DFT results

Task: estimate the r2SCAN+rVV10 result for Tl<sub>2</sub>CuF<sub>4</sub> (space group I4/mmm) (remark: the magnetic order is undecided).
Answer: largest atomic moment 0.74 μB, magnetisation 0.00 T and lead of parallel spins over the best other order -1 meV per magnetic atom

Q: What does r2SCAN meta-GGA give for CsY<sub>2</sub>F<sub>7</sub> (space group Cmmm)?
A: The energy of formation is -4.13 eV per atom.

Q: What does r2SCAN meta-GGA give for ScOs2O6 (space group P21/c)?
A: The energy of formation is -1.85 eV per atom.

Q: What does HSE06 hybrid DFT give for NaLiS (space group Pnma)?
A: The computed band gap is 4.41 eV.

Task: estimate the r2SCAN+U result for CoSnBr5F (space group P21).
Answer: volume 29.5 Å³ per atom

Task: estimate the GGA-PBEsol result for K<sub>2</sub>Ag<sub>4</sub>Cr<sub>3</sub>O<sub>12</sub> (space group P1).
Answer: volume 15.6 Å³ per atom

Q: What does r2SCAN meta-GGA give for K2NaAlH5 (space group Cm)?
A: The volume is 14.9 Å³ per atom.

Q: What does r2SCAN meta-GGA give for LaY3 (space group Pm-3m)?
A: The volume is 34.5 Å³ per atom.

Q: What does r2SCAN+U give for Cs2MnTeO6 (space group Imm2)?
A: The energy of formation is -1.64 eV per atom.

Q: What does r2SCAN meta-GGA give for barium zirconium selenide (space group Pnma)?
A: The density is 5.42 g/cm³, the energy above competing phases is 22 meV/atom and the cohesive energy is 4.99 eV/atom.

Task: estimate the GGA-PBE result for LaPt<sub>2</sub>Al (space group R-3m).
Answer: net moment 0.00 μB per atom

Task: estimate the r2SCAN+rVV10 result for Na<sub>2</sub>CuInBr<sub>6</sub> (space group R3).
Answer: density 4.19 g/cm³, energy above competing phases 33 meV/atom and cohesive energy 2.95 eV/atom

Q: What does r2SCAN meta-GGA give for SrAu<sub>2</sub>Cd<sub>2</sub> (space group I4/mmm)?
A: The net moment is 0.00 μB per atom.

Q: What does GGA-PBE give for Rb2CdO2 (space group Pbcn)?
A: The net moment is 0.00 μB per atom.

Task: estimate the r2SCANh result for Pb<sub>2</sub>ZnTeO<sub>6</sub> (space group R3).
Answer: volume 12.9 Å³ per atom

Q: What does r2SCAN meta-GGA give for Mn₂YSi₂ (space group I4/mmm)?
A: The density is 5.36 g/cm³, the energy above competing phases is -49 meV/atom, the cohesive energy is 4.61 eV/atom and the states at Fermi level is 0.38 per eV per atom.
Experimentally, it has a density of 5.18 g/cm³ (ThCr2Si2 type, powder, 293 K, from lattice constants, neutron diffraction).

Q: What does GGA-PBE give for MnB (space group Pm-3m)?
A: The net moment is 0.49 μB per atom.
Experimentally, MnB (Pnma) has a saturation moment per atom of 0.9153 μB (polycrystal, 96.2% dense, 5 K, SQUID magnetometry).

Q: What does r2SCAN meta-GGA give for RbRaBr<sub>3</sub> (space group Pnma)?
A: The density is 4.67 g/cm³, the energy above competing phases is 25 meV/atom and the cohesive energy is 3.51 eV/atom.

Q: What does r2SCAN meta-GGA give for RbZnInP<sub>2</sub> (space group C2/m)?
A: The computed band gap is 1.12 eV.

Q: What does r2SCAN meta-GGA give for sodium trifluorocuprate (space group P-1)?
A: The largest atomic moment is 0.75 μB, the magnetisation is 0.00 T and the lead of parallel spins over the best other order is -25 meV per magnetic atom.

Q: What does r2SCAN+rVV10 give for Rb2Au3As2 (space group P-3m1)?
A: The bulk modulus is 21 GPa.

Task: estimate the GGA-PBE result for LaIn<sub>3</sub> (space group P6<sub>3</sub>/mmc).
Answer: density 7.29 g/cm³, energy above competing phases 5 meV/atom, cohesive energy 3.27 eV/atom and states at Fermi level 0.43 per eV per atom

Task: estimate the r2SCAN+U result for nickelic oxide (space group R-3).
Answer: largest atomic moment 1.55 μB, magnetisation 0.51 T and lead of parallel spins over the best other order 7.8 meV per magnetic atom

Task: estimate the r2SCAN+rVV10 result for ordered Rb₀.₂Li₀.₈Br (space group Cc).
Answer: computed band gap 5.00 eV